Computed values

When Nb$_{2}$Os (space group #164) is calculated with r2SCAN+SOC, the computed energy band gap is 0.00 eV.
We ran r2SCAN+D3(BJ) on HfZrTiTeO$_{5}$ (space group #1) and found that its computed energy band gap is 1.77 eV.
We ran r2SCAN+D3(BJ) on Ta$_{2}$Se (space group #129) (+2% biaxial strain in the (001) plane) and found that its computed energy band gap is 0.00 eV. When unstrained Ta2Se (P4/nmm) is measured, the band gap is 0 eV (a metal, no gap).
When Pb2CdSeSTe (space group Cm) is calculated with AM05, the computed energy band gap is 0.34 eV.
When PbZn$_{4}$Te$_{2}$Se$_{3}$ (space group #8) is calculated with HSEsol+SOC, the computed energy band gap is 1.70 eV.
We ran HSE06 on V$_{3}$Mo$_{5}$ (space group #123) (-0.5% biaxial strain in the (001) plane) and found that its computed energy band gap is 0.00 eV.
We ran r2SCAN on barium aluminum oxide (space group #182) and found that its computed energy band gap is 4.54 eV. As measured, BaAl2O4 (P63) has a band gap of 5.8 eV (approximate).
We ran MVS on CsLiZnTe$_{2}$ (space group #156) and found that its computed energy band gap is 1.95 eV.
We ran HSE06+D3(BJ) on AlGa$_{3}$S$_{4}$F$_{4}$ (space group #156) and found that its computed energy band gap is 4.84 eV.
When CsRbTeF$_{4}$Br$_{2}$ (space group #119) is calculated with HSE06, the computed energy band gap is 3.30 eV.
We ran DD-r2SCANH on ScAlN2 (space group Pmc21) (+1.5% uniaxial strain along [010]) and found that its computed energy band gap is 3.03 eV.
When CaNiCu (space group #74) is calculated with r2SCAN+rVV10, the computed energy band gap is 0.00 eV.
When ordered BCl$_{1.5}$I$_{1.5}$ (space group #6) (at 4.5 GPa) is calculated with SCAN, the computed energy band gap is 2.72 eV.
When PtCoO$_{2}$ (space group #166) is calculated with HSE12s, the computed energy band gap is 0.00 eV. When PtCoO2 (R-3m) is measured, the band gap is 0 eV (delafossite 3R, metallic, no gap).
When AsSeBr (space group #11) is calculated with HSE06+D3, the computed energy band gap is 1.59 eV.
We ran N12-SX on MnOsAl (space group #129) and found that its computed energy band gap is 0.00 eV.
When KRh2P2 (space group I4/mmm) is calculated with PBEsol, the computed energy band gap is 0.00 eV.
When AuCuAl$_{2}$O$_{4}$ (space group #187) is calculated with HSE06, the computed energy band gap is 2.23 eV.
We ran HISS on Mg₈SeSTe₆ (space group Pm) (uniaxially strained by +2% along [010]) and found that its computed energy band gap is 3.67 eV.
When Ba$_{2}$Al$_{4}$Si$_{3}$Sn (space group #115) is calculated with AM05, the computed energy band gap is 0.00 eV.
When Sr$_{3}$Ti$_{2}$ZrO$_{9}$ (space group #164) is calculated with r2SCAN+rVV10, the computed energy band gap is 2.66 eV.
We ran HSEsol on Pd$_{3}$Cu$_{5}$ (space group #65) (+0.8% uniaxial strain along [001]) (remark: doubtful: it relaxed to a cell whose proportions differ from the given one's by over 8%) and found that its computed energy band gap is 0.00 eV.
When Mg$_{2}$Si$_{2}$PSbAs$_{2}$ (space group #5) (+1.5% biaxial strain in the (001) plane) is calculated with HSE06, the computed energy band gap is 1.60 eV.
We ran DSH on In$_{2}$Sb$_{2}$S$_{3}$Se$_{3}$ (space group #160) and found that its computed energy band gap is 1.28 eV.